First-principles data

SO₃ (space group P2₁/c), +3% (010) biaxial strain, out-of-plane dimension fixed / HSE06+D3(BJ) (remark: without LO-TO splitting) / highest Γ-point phonon frequency: 1560 cm^-1
Sc₃Co₂Ni (space group P4/mmm) / r2SCAN / length of lattice vector a: 3.154 Å / c: 9.386 Å / mass density: 5.540 g/cm³ / avg. NN distance rNN: 2.710 Å / mean interatomic distance between cobalt and its 14 nearest neighbouring atoms: 2.903 Å
Bi₃SbSe₂Te₄ (space group R3m) / r2SCAN+D3(BJ) (remark: without LO-TO splitting) / highest Γ-point phonon frequency: 175 cm^-1
hexagonal WSi₂, +1% uniaxial deformation along [11̄00] / PBEsol / cell volume per atom: 13.4 A^3/atom [experiment: unstrained WSi2 (I4/mmm): volume 13.48 Å³/atom (diffraction)]
ordered FeSn₀.₅Si₁.₅ (space group I4mm) / RPA@PBEsol (remark: doubtful: it includes the strain energy of another functional's geometry) / heat of formation: -0.07 eV per atom
Fr2WOCl5 (space group I4mm), at 4 GPa / PET-MAD-S 1.6 (machine-learned potential) / minimum optical phonon frequency ω_min at the Γ point (imaginary modes negative): 29.81 cm^-1
VMoN (space group P31m) / PBEsol / resistivity ρ at 300 K: 48.9 μΩ cm
NaCuC₂ (space group P4/mmm), (110) biaxial strain, ε = +2% / PET-OMAD-S (machine-learned potential) / cell volume per atom: 17.5 A^3/atom
NbRu₃ (space group P6₃/mmc) / r2SCAN / mass density: 11.32 g/cm³ / avg. NN distance rNN: 2.701 Å / length of lattice vector a: 5.549 Å / c: 4.357 Å / ⟨dNN⟩ (Nb site, 12-fold coordination): 2.742 Å
PdPtNi2 (space group P4/mmm) / PBEsol / minimum optical phonon frequency ω_min at the Γ point (imaginary modes negative): 131.1 cm^-1
Rb5LiSOTe (space group P4mm) / MN12-SX / theoretical E_gap: 1.32 eV
Mo₂RuAl (space group P4mm) / r2SCAN / average DOS within approximately ±0.2 eV of the Fermi level: 0.774 states/eV per atom / average band velocity magnitude at EF: 3.048 10⁵ m/s / isotropically averaged Drude plasma energy: 4.257 eV / bare in-plane plasma frequency ωp,ab: 4.557 eV / bare c-axis plasma frequency ωp,c: 3.580 eV / product of resistivity and electron mean free path, averaged over directions: 11.23 10⁻¹⁶ Ω m²
Ca4PAsI2 (space group P2/m) / LDA / heat of formation: -1.62 eV per atom
t-LaNbO₄, +1.5% uniaxial deformation along [001] / LDA / theoretical E_gap: 4.13 eV [experiment: unstrained LaNbO4 (monoclinic fergusonite, C2/c): band gap 4.35 eV (powder, UV-vis diffuse reflectance)]
Ti₂SnS₆ (space group P3̄m1) / rVV10 / heat of formation: -1.10 eV per atom
RbAlSe₂ (space group R3̄m) / BEEF-vdW / minimum optical phonon frequency ω_min at the Γ point (imaginary modes negative): 67.55 cm^-1
Ge2As2Te5 (space group P-3m1), -2.25% uniaxial strain along [11-20], other dimensions held / LDA (remark: without LO-TO splitting) / highest Γ-point phonon frequency: 200 cm^-1
InGa₂Al₃Sb₆ (space group P3m1), (112̄0) biaxial strain, ε = -1% / r2SCAN / relative change in the (112̄0) interplanar spacing: 0.617 %
BaSr₃Ni₄Si₄ (space group I4mm) / r2SCAN+SOC / cell volume per atom: 24.5 A^3/atom
TlIn₃F₄ (space group I4mm) / rVV10 / directionally averaged hole effective mass (harmonic mean): 1.620 m_0 / highest Γ-point phonon frequency of the simulation cell: 249.4 cm^-1
GaBiCl6 (space group P312) / rVV10 / minimum optical phonon frequency ω_min at the Γ point (imaginary modes negative): 16.97 cm^-1
Ga₂Al₂PAs₃ (space group Amm2), at the lattice parameters of Ga₂Al₂PSb₃ / optB86b-vdW (remark: doubtful: the gap is so narrow that the bands may be crossed or inverted) / theoretical min. direct gap: 0.026 eV
PtSb2 (space group Pnnm) / SCAN+rVV10 / cell volume per atom: 23.1 A^3/atom [experiment: PtSb2 (Pa-3): volume 22.28 Å³/atom (diffraction)]
CrSi2-type TaGe₂ / LDA / average DOS within approximately ±0.4 eV of the Fermi level: 0.320 states/eV per atom
Ti₂SSeTe₂ (space group P3m1) / PBEsol+DMFT / largest lasting magnetic moment of any d shell in the paramagnetic regime: 0.120 μB / largest instantaneous d-shell magnetic moment: 1.514 μB / mass enhancement m*/m: 1.169
Ba2MgInAu4Zn4 (space group C2/m) / vdW-DF2 / average DOS within approximately ±0.4 eV of the Fermi level: 0.426 states/eV per atom
GaAl2N3 (space group P63mc), at 4 GPa / r2SCAN / theoretical E_gap: 3.90 eV [experiment: GaAl2N3 (alloy, P63mc): band gap 4.87 eV (film, optical transmittance and reflectance)]
Zr₂GeSiO₈ (space group C2/m) / r2SCAN (remark: without LO-TO splitting) / highest Γ-point phonon frequency: 831 cm^-1
RbMgSbI₆ (space group P312), under 4 GPa / PBEsol / cell volume per atom: 36.1 A^3/atom
TiTaCr₄ (space group F4̄3m), (110) biaxial strain, ε = +1% / PBEsol / minimum optical phonon frequency ω_min at the Γ point (imaginary modes negative): 172.1 cm^-1
AgCoS₂ (space group C2/m) / PBEsol (remark: doubtful: it relaxed to a cell whose proportions differ from the given one's by over 8%) / cell volume per atom: 16.5 A^3/atom
KAlS₂ (space group Ama2) / r2SCAN (remark: doubtful) / directionally averaged hole effective mass (harmonic mean): 2.218 m_0